Simulation summary

Task: estimate the r2SCAN+D3(BJ) result for C5H6N2O5 (space group No. 2) (under 2 GPa pressure).
Answer: volume 8 Å³/atom
As measured, C5H6N2O5 (P-1) at ambient pressure has a volume of 9.51 Å³/atom (298 K, diffraction).

Q: What does HSE06 give for Li2NbVTe4 (space group P-6m2)?
A: The calculated band gap is 0.5 eV.

Task: estimate the PBEsol result for FeMnPt3Ni (space group No. 99) (remark: not the ground state).
Answer: density of states within about 0.2 eV of the Fermi level 1.286 states/eV per atom, spin polarisation near the Fermi level 8.27 %, largest spin moment on one atom 3.388 μB, magnetocrystalline anisotropy (positive for an easy axis) 0.705 meV/atom, magnetocrystalline anisotropy per volume (positive for an easy axis) 8.441 MJ/m³ and orbital moment of the most magnetic element 0.051 μB

Q: What does LDA give for Cu4Ge2Se3S3 (space group Pmm2) (Pmm2 order with 56% unlike pairs)?
A: The calculated band gap is 0.0 eV.

Task: estimate the r2SCAN result for Mn2Co3Zn (space group No. 164).
Answer: volume 12 Å³/atom

Task: estimate the rVV10 result for Sc2CF2 (space group No. 164).
Answer: shear modulus (Hill average) 58.99 GPa, Young's modulus (Hill average) 142.5 GPa, elastic constant C11 255.4 GPa, elastic constant C12 73.12 GPa and elastic constant C13 56.77 GPa

Q: What does PET-OMat-S (machine-learned potential) give for LaLuSi2 (space group No. 38)?
A: The volume is 23 Å³/atom.

Q: What does mBEEF give for CrPt2Al4 (space group No. 166)?
A: The magnetic moment is 0.0 μB/atom.

Task: estimate the PET-OMat-S (machine-learned potential) result for MoMnAs (space group No. 215).
Answer: transverse speed of sound in a polycrystal 2.724 km/s and elastic Debye temperature 364.0 K

Q: What does N12 give for V3Cr2C2N3 (space group No. 160) (remark: doubtful: it includes the strain energy of another functional's geometry)?
A: The formation energy is -0.4 eV/atom.

Task: estimate the r2SCAN result for AuCuFe2O4 (space group No. 187) ((0001) biaxial strain, ε = -2.4%).
Answer: volume 11 Å³/atom

Q: What does PBEsol give for Zr2GeC MAX phase ((0001) biaxial strain, ε = +2.25%)?
A: The density of states within about 0.2 eV of the Fermi level is 0.376 states/eV per atom, the energy relative to the unstrained cell is 13.56 meV/atom and the mean in-plane stress, positive in tension is 5.888 GPa.

Q: What does rev-vdW-DF2 give for MnN2O2 (space group No. 164) (remark: doubtful)?
A: The electron effective mass is 1.34 m_e.

Q: What does PET-OMat-S (machine-learned potential) give for BaBiCuTe2Se (space group No. 36)?
A: The lowest optical phonon at the zone centre (negative if imaginary) is 24.91 cm⁻¹.

Q: What does SCAN give for Hf2CSe MAX phase?
A: The formation energy is -1.3 eV/atom.

Q: What does PBEsol give for Co2Fe (space group No. 140)?
A: The formation energy is 0.3 eV/atom.

Q: What does r2SCAN give for BaSrCaFeO6 (space group F-43m)?
A: The magnetic moment is 0.4 μB/atom.

Q: What does r2SCAN+D3(BJ) give for CuGaSe2 (space group No. 72)?
A: The calculated smallest direct gap is 1.689 eV.
Experiment gives CuGaSe2 (I-42d) a band gap of 1.7 eV (experimental value quoted from Samanta).

Task: estimate the PBEsol result for Pb2HgSSe2 (space group No. 36) (remark: doubtful: the gap is so narrow that the bands may be inverted).
Answer: hole mass (harmonic mean over directions) 0.282 m_e

Q: What does PBEsol give for Y4AlS3 (space group No. 139)?
A: The formation energy is -1.7 eV/atom.

Q: What does MACE-MPA-0+D3(BJ) (machine-learned potential) give for Mg4Zn3O7 (space group R-3m) (R-3m order with 14% unlike pairs)?
A: The volume is 10 Å³/atom.

Task: estimate the r2SCAN result for Sc2Y2GaAs5 (space group R-3m).
Answer: formation energy -1.3 eV/atom

Task: estimate the r2SCAN+rVV10 result for SnGeSe3 (space group P-31m).
Answer: volume 26 Å³/atom

Task: estimate the SevenNet-0 (machine-learned potential) result for Rb2NaCoH6 (space group No. 164).
Answer: formation energy -0.2 eV/atom